DFT results

| Formula | Symmetry | Case | Functional | Remark | Highest Γ-point phonon frequency [cm⁻¹] | experimental value |
|---|---|---|---|---|---|---|
| Si3C | P-4m2, No. 115 | +3.6% biaxial strain in the (001) plane, other dimensions held | SevenNet-0 (machine-learned potential) | doubtful: it relaxed to a cell whose proportions differ from the given one's by over 8%; without LO-TO splitting | 571 | - |
| LuFeAl2O6 | R32, No. 155 | - | SevenNet-0 (machine-learned potential) | not the ground state; without LO-TO splitting | 736 | - |
| V4InC3 | P6_3/mmc, No. 194 | - | PET-OMAD-S (machine-learned potential) | without LO-TO splitting | 685 | - |
| ordered SnTe0.5S0.5 | P4/mmm, No. 123 | on the lattice of Pb2TeS | MACE-MPA-0 (machine-learned potential) | without LO-TO splitting | 84 | - |
| sinoite (Si2N2O) | - | +2.4% uniaxial strain along [010] | PBE | without LO-TO splitting | 1046 | - |
| rock-salt NaI | - | +2.4% biaxial strain in the (001) plane | PBEsol | without LO-TO splitting | 132 | NaI (Fm-3m): highest zone-centre phonon 115 cm⁻¹ (film, far-infrared transmission) |
| SnGeSi2Se8 | Pmmm, No. 47 | - | MACE-MPA-0 (machine-learned potential) | without LO-TO splitting | 262 | - |
| SrTiO3 | Amm2, No. 38 | +2% biaxial strain in the (010) plane, other dimensions held | PBE | without LO-TO splitting | 556 | unstrained SrTiO3 (cubic perovskite, Pm-3m): highest zone-centre phonon 546.1 cm⁻¹ (single crystal, 300 K, FTIR reflectivity) |
| In2AlAs2Sb | P3m1 | - | PBE | without LO-TO splitting | 332 | - |
| ordered Hf0.5Zr0.5O2 | Cmmm, No. 65 | - | SevenNet-l3i5+D3(BJ) (machine-learned potential) | without LO-TO splitting | 775 | - |
| ordered Si0.5Ge0.5O2 | I4_1md, No. 109 | -1% uniaxial strain along [001] | PET-MAD-S 1.6 (machine-learned potential) | without LO-TO splitting | 900 | - |
| CsKAgTlCl6 | P4/nmm, No. 129 | - | PET-MAD-S 1.6 (machine-learned potential) | without LO-TO splitting | 252 | - |
| W2CoSi | F-43m | - | PET-OMat-S (machine-learned potential) | without LO-TO splitting | 256 | - |
| Hf2Ta3Nb2C7 | I4mm, No. 107 | - | MACE-MPA-0 (machine-learned potential) | without LO-TO splitting | 633 | - |
| L10 CoNi | - | at 5 GPa | r²SCAN | without LO-TO splitting | 290 | - |
| WSeTe | - | 2D sheet | Stillinger-Weber (force field) | without LO-TO splitting | 339 | - |
| HgZn3S2Se2 | P3m1 | - | PBE | without LO-TO splitting | 301 | - |
| Ti2MoVSi4 | Pmm2, No. 25 | - | PET-OMat-S (machine-learned potential) | without LO-TO splitting | 422 | - |
| α-Na2MoO4 | - | +0.75% biaxial strain in the (111) plane | PBE | without LO-TO splitting | 867 | unstrained Na2MoO4 (cubic spinel, Fd-3m): highest zone-centre phonon 888 cm⁻¹ (powder, 300 K, Raman spectroscopy) |
| TiTaC2 | P4/mmm, No. 123 | - | PET-OMat-S (machine-learned potential) | without LO-TO splitting | 622 | - |
| LiNO2 | Imm2, No. 44 | - | PBEsol | without LO-TO splitting | 1359 | - |
| BiTeCl | P6_3mc, No. 186 | +1% biaxial strain in the (0001) plane | revPBE+D3(BJ) | without LO-TO splitting | 201 | - |
| SiO2 | P6_322, No. 182 | -1.2% biaxial strain in the (0001) plane | Tersoff (force field) | without LO-TO splitting | 1246 | unstrained SiO2 (P42/mnm): highest zone-centre phonon 966.2 cm⁻¹ (Raman) |
| TaNbP2 | Imm2 | - | revPBE | without LO-TO splitting | 392 | - |
| InAgBr2 | R3m, No. 160 | - | PET-MAD-S 1.6 (machine-learned potential) | without LO-TO splitting | 135 | - |
| Mg2ZnO3 | P-3m1, No. 164 | +2% biaxial strain in the (0001) plane | PET-OMat-S (machine-learned potential) | without LO-TO splitting | 575 | - |
| NbSnS4 | P-6m2, No. 187 | - | rev-vdW-DF2 | without LO-TO splitting | 359 | - |
| Al2O3 | C2/m | on the lattice of Ga2O3 | PBE | without LO-TO splitting | 697 | unstrained Al2O3 (corundum, R-3c): highest zone-centre phonon 751 cm⁻¹ (ceramic, Raman backscattering) |
| ordered In0.5Ga0.5N | P-4m2, No. 115 | +3.6% shear strain between [110] and [001] | PBEsol | without LO-TO splitting | 612 | - |
| Y3AlN4 | R-3m | - | MACE-MPA-0 (machine-learned potential) | without LO-TO splitting | 579 | - |
| vacancy-ordered double perovskite Rb2SnCl6 | Fm-3m, No. 225 | -3% uniaxial strain along [110] | PBEsol | without LO-TO splitting | 307 | unstrained Rb2SnCl6 (Fm-3m): highest zone-centre phonon 318.2 cm⁻¹ (single crystal, 295 K, Raman) |
| IrRh2Al3 | Cmmm, No. 65 | - | PET-OMAD-S (machine-learned potential) | without LO-TO splitting | 349 | - |